r²SCAN+D3(BJ) predicts that γ-Si3N4 in Fd-3m (+1.8% shear strain between [001] and [110]) has a strain energy per atom of 3.015 meV per atom and a stress in shear of 6.568 GPa.
DFT-PBEsol gives B3 beryllium telluride (-2.25% uniaxial strain along [110], other dimensions held) (remark: without LO-TO splitting) a maximum zone-center phonon frequency (no LO-TO splitting) of 492 1/cm. In the lab, BeTe (F-43m) shows a highest zone-centre phonon of 461 cm⁻¹ (film, Raman scattering).
SevenNet-l3i5 (machine-learned potential) predicts that Ta3W2Cu in P4/mmm, no. 123 has a min. optical phonon freq. at Γ (imag. as negative) of 72.55 1/cm.
optB86b-vdW predicts that SrAu2ZnGa in I-4m2 has a ΔEf of -0.56 eV per atom.